crystal, space group, theory, remark, calculated bandgap energy [eV], measured
Si2SeCl2, No. 63, HSE06, -, 1.31, -
GaSbO4, I41md, DD-r2SCANH with spin-orbit coupling, -, 3.99, -
Pr(OH)3, P63/m, HSE06, 4f levels left out, 5.41, -
delafossite PdCrO2, -, r2SCAN, -, 0.00, "band gap = 0 eV (delafossite, paramagnetic, metallic, no gap)"
Ac2PtO2, No. 139, HSE06, -, 1.68, -
LiGe2N3, No. 36, DD-r2SCANH with spin-orbit coupling, -, 5.13, "band gap = 3.9 eV (powder, diffuse reflectance)"
AlSbO3, No. 160, r2SCAN+rVV10, -, 3.53, -
hafnium tribromide, No. 193, rev-vdW-DF2, -, 0.00, -